Computed values

With r2SCAN+rVV10, we obtain for Rb3Ce2PaSe6 (No. 12) a magnetisation μ0M of 0.12 T and a spin polarisation at the Fermi level of 97 %.
With r²SCAN, we obtain for CoNi3 (No. 123) a magnetisation μ0M of 1.10 T and a spin polarisation at the Fermi level of -75 %. When CoNi3 (alloy, Fm-3m) is measured, the saturation moment per atom is 0.9625 μB (magnetic induction).
With r2SCAN+U, we obtain for Ni3PtO6 (No. 14) a magnetisation μ0M of 0.47 T and a spin polarisation at the Fermi level of 100 %.
Calculations on C4H6CuO6 (P21/c) with r2SCAN+rVV10 yield a magnetisation μ0M of 0.077 T.